Calculated properties

Calculations on Zn8Fe4SbO4(PO4)7 (P1) with r2SCANh yield an atomic volume of 12.3 Å3/atom. With r2SCAN, we obtain for monoclinic ordered Sc0.25Ga0.75N (Cm) an atomic volume of 12.1 Å3/atom. Calculations on tetragonal Ti2NbPd (P4/mmm) with r2SCAN yield an atomic volume of 16.4 Å3/atom. Experimentally, LiV3O8 (P21/m) has a volume of 11.48 Å³/atom (diffraction). Calculations on monoclinic LiV3O8 (P21/m) with r2SCAN yield an atomic volume of 12.4 Å3/atom. With rev-vdW-DF2, we obtain for triclinic BiSb7F40 (P-1) an atomic volume of 14.9 Å3/atom. When CaTe3O8 (C2/c) is measured, the volume is 13.37 Å³/atom (diffraction). Calculations on CaTe3O8 (C2/c) with r2SCAN yield an atomic volume of 13.5 Å3/atom. Calculations on monoclinic Li9SrPd3 (C2/m) with r2SCAN+rVV10 yield an atomic volume of 17.7 Å3/atom. Calculations on monoclinic Zr4Tl2S (C2/m) with r2SCAN yield an atomic volume of 21.9 Å3/atom. With r2SCAN+rVV10, we obtain for orthorhombic TmGaS3 (Ama2) an atomic volume of 24.6 Å3/atom. Experimentally, SiSe2 (Ibam) has a volume of 28.28 Å³/atom (diffraction). Calculations on orthorhombic SiSe2 (Ibam) with HSE06+D3 yield an atomic volume of 26.3 Å3/atom. With r2SCAN, we obtain for tetragonal YPt5Si (P4/mmm) an atomic volume of 16.5 Å3/atom. As measured, Zn3P2 (P42/nmc) has a volume of 18.59 Å³/atom (diffraction). With r2SCAN+rVV10, we obtain for alpha-Zn3P2 (P42/nmc) an atomic volume of 18.1 Å3/atom. Calculations on orthorhombic La2Ni2Cd (Cmmm) with r2SCAN yield an atomic volume of 23.0 Å3/atom. Calculations on Mg9Si5 (P63/m) with r2SCANh yield an atomic volume of 19.3 Å3/atom. With r2SCAN+rVV10, we obtain for orthorhombic Cu2CdSiTe2Se2 (Fmm2) an atomic volume of 24.8 Å3/atom. In the lab, Te (P3121) shows a volume of 33.99 Å³/atom (diffraction). With r2SCAN, we obtain for trigonal Te (P3121) an atomic volume of 36.4 Å3/atom.